{"formula": "Ca2MgSe3", "sg": "Immm", "case": "(100) surface, 8.1 Å film", "xc": "r²SCAN", "E_surf [J/m²]": 0.83}
{"formula": "Ni₄AgCu₄Sn₃", "sg": "Cm", "xc": "GGA-PBEsol", "mean density of states in a window of roughly ±0.4 eV centred on EF [states/eV per atom]": 0.497}
{"formula": "YSbS3", "sg": "P21/m", "case": "(010) surface, 10.1 Å film", "xc": "HSE", "theoretical band-gap energy [eV]": 2.12}
{"formula": "Fe₃Al₂Si(10-10) slab", "sg": "P6₃/mmc", "case": "12.4-Å-thick slab", "xc": "HISS", "remark": "doubtful: it includes the strain energy of another functional's geometry", "E_surf [J/m²]": 1.57}
{"formula": "Al₄N₃P(11-20) slab", "sg": "P3m1", "case": "8.2-Å-thick slab", "xc": "optB88-vdW", "E_vac − E_VBM [eV]": 4.72}
{"formula": "Bi2O2Se", "sg": "I4/mmm", "xc": "HSE", "cell length a [angstrom]": 3.876, "unit-cell edge length c [angstrom]": 12.25, "experiment": "a = 3.88, c = 12.16 Å (tetragonal layered)"}
{"formula": "L10 AuCu", "sg": "P4/mmm", "case": "Ag substituting for Au, 25% Ag", "xc": "PBEsol+D3", "mean density of states in a window of roughly ±0.4 eV centred on EF [states/eV per atom]": 0.280}
{"formula": "Cr₂AgS₄", "sg": "I4₁/amd", "case": "neutral native Ag interstitial (Agᵢ), supercell of 28 atoms", "xc": "r²SCAN", "mean density of states in a window of roughly ±0.4 eV centred on EF [states/eV per atom]": 0.366, "spin polarisation of the electronic states near the Fermi level [%]": 60.98, "M_tot per cell [μB]": 21.23, "maximum local spin moment [μB]": 2.875}
{"formula": "Pd₂CoNiSb₈", "sg": "P-1", "xc": "r²SCAN", "mean density of states in a window of roughly ±0.4 eV centred on EF [states/eV per atom]": 0.421, "mixing energy relative to PdNiSb₄ and PdCoSb₄ in the P21/c structure [meV/atom]": -1.442}
{"formula": "α-tantalum", "case": "Y substitutional (Y_Ta), site fraction 1/32", "xc": "HSE12", "mean density of states in a window of roughly ±0.4 eV centred on EF [states/eV per atom]": 0.986}
{"formula": "YZr₂Zn", "sg": "P4mm", "case": "neutral vacancy on the Y sublattice (V_Y), supercell of 32 atoms", "xc": "HSEsol", "mean density of states in a window of roughly ±0.4 eV centred on EF [states/eV per atom]": 0.717}
{"formula": "laitakarite (Bi₄Se₃)", "case": "Te atom occupying a Se lattice site (Te_Se) (3-fold site), site fraction 1/12", "xc": "HSE06+D3(BJ)", "energy of substitution [eV]": 0.25}